crystal & symmetry & case & observed & functional & remark & result \\
\hline
rhombohedral In2LaLuO6 & R32 & - & - & MACE-MPA-0 (machine-learned potential) & without LO-TO splitting & top optical phonon 611 cm-1 \\
cubic magnesium thioaluminate (MgAl2S4) & Fd-3m & - & - & PBE & - & lowest optical phonon at the zone centre (negative if imaginary) 133.0 cm⁻¹; mean electronic relative permittivity 5.550; long-wavelength refractive index (mean over directions) 2.356; birefringence (extraordinary less ordinary index) 0.000 \\
LiC & Immm & +2% biaxial strain in the (010) plane & - & GLLB-SC & - & calculated band gap 5.8 eV \\
tin(IV) sulfide (SnS2) & - & atomically thin sheet, +4% uniaxial strain along the shortest lattice vector, other dimensions fixed & - & PBE & - & energy relative to the unstrained cell 12.29 meV/atom; uniaxial stress, positive in tension 2.346 N/m \\
cadmium telluride (CdTe) & - & - & band gap = 1.44 eV (β, 300 K) & PBE & - & calculated band gap 0.7 eV \\
CsCl-type cobalt monosilicide & - & - & CoSi (P213): highest zone-centre phonon = 420 cm⁻¹ (single crystal, infrared reflectivity) & LDA & without LO-TO splitting & top optical phonon 284 cm-1 \\
trigonal ordered Mg0.25Zn0.75O & P3m1 & -3.6% biaxial (0001) strain at constant perpendicular cell length & Mg0.25Zn0.75O (alloy, P63mc): band gap = 3.83 eV (film, optical absorption) & HSE06@PBE & - & calculated smallest direct gap 3.143 eV \\
ZrTiO4 & P21/m & -0.75% biaxial strain in the (100) plane & unstrained ZrTiO4 (alloy, Pbcn): band gap = 3.65 eV (diffuse reflectance at room temperature) & PBE & - & calculated smallest direct gap 2.851 eV \\
MgPtAgGa & F-43m & - & - & revPBE & - & density of states within about 0.2 eV of the Fermi level 0.310 states/eV per atom; mean Fermi velocity 10.49 10⁵ m/s \\
triclinic AlGa2InN6Y2 & P1 & P1 configuration, 50% heteroatomic pairs & - & r²SCAN+D3(BJ)-ATM & - & volume 14 Å³/atom \\
tetragonal N2TaV & P4/mmm & - & - & PBE & doubtful & volume 10 Å³/atom \\
tetragonal magnesium zirconate (MgZrO3) & I4/mcm & - & - & HSE06@PBE & - & calculated smallest direct gap 3.552 eV \\
rhombohedral Al2HfO6Sr & R32 & same cell size and shape as BaAl2HfO6 & - & LDA & doubtful & hole mass (harmonic mean over directions) 1.932 m_e \\
GaInSSe & - & atomically thin sheet & - & PBE & - & calculated band gap 1.4 eV \\
trigonal BiSbTe2 & P3m1 & - & - & LAK & doubtful: it includes the strain energy of another functional's geometry & energy of formation 0.0 eV/atom \\
orthorhombic AlSn3V12 & Pmmm & 10 GPa & - & PBE & - & volume 14 Å³/atom \\